Simulation summary

| Formula | Symmetry | System | Functional | Remark | Result | experiment |
|---|---|---|---|---|---|---|
| bcc SF6 | Im-3m | at 2 GPa | MACE-MPA-0+D3(BJ) (machine-learned potential) | - | atomic volume 13.2 Å³ per atom | SF6 (C2/m) at ambient pressure: volume = 12.64 Å³/atom (diffraction) |
| monoclinic Zn₂SnRb₂Te₄ | No. 12 | - | PBEsol+U | - | harmonic average of the effective mass of holes over crystal directions 0.554 m₀ | - |
| CsZn4P2As | P4/mmm | - | HSE06 | - | average electron effective mass 0.22 m₀ | - |
| PbTiO3 | Pm-3m | on the lattice of PbWO3 | r2SCAN | - | theoretical min. direct gap 1.976 eV | - |
| CdO | Fm-3m | +1.2% biaxial strain in the (001) plane | HSE06 | doubtful | theoretical band gap 0.83 eV | unstrained CdO (Fm-3m): optical gap = 2.5 eV (direct) |
| tetragonal Ga₄NPSbAs | No. 82 | - | M06-SX | - | theoretical band gap 1.66 eV | - |
| orthorhombic Ga₃In₂BP₆ | No. 25 | - | optB88-vdW | - | atomic volume 21.1 Å³ per atom | - |
| trigonal ordered Ba₀.₅Ca₀.₅MgIn | No. 164 | - | PET-OMat-S (machine-learned potential) | - | bulk modulus K 27 GPa | - |
| rhombohedral ZnAuNiSr | No. 160 | - | r2SCAN+rVV10 | - | atomic volume 21.1 Å³ per atom | - |
| orthorhombic La₃As₂S | No. 71 | - | HSE06 | - | atomic volume 28.1 Å³ per atom | - |
| trigonal Zn₂Ag₂Ca₃P₄ | No. 164 | - | r2SCAN | - | atomic volume 20.2 Å³ per atom | - |
| orthorhombic copper germanium sulfide (Cu₂GeS₃) | No. 44 | - | TM | doubtful: it includes the strain energy of another functional's geometry | enthalpy of formation -0.30 eV/atom | Cu2GeS3 (Cc): formation enthalpy = -214 kJ/mol (by electromotive force measurements) |